With rigid-ion Morse (force field), we obtain for Mg2ZnO3 [P-3m1, trigonal] an average volume per atom of 11.1 Å³/atom.
Calculations on Si7C [P-43m] (+0.8% biaxial strain in the (111) plane) with GFN1-xTB (tight binding) yield an average volume per atom of 19.1 Å³/atom.
With BLYP+D3, we obtain for NaMg4LaBi4 [P2/m, monoclinic] an average volume per atom of 30.5 Å³/atom.
With SevenNet-l3i5 (machine-learned potential), we obtain for titanium difluoride [Fm-3m, cubic] an average volume per atom of 11.6 Å³/atom. Experiment gives it a volume of 11.42 Å³/atom (diffraction).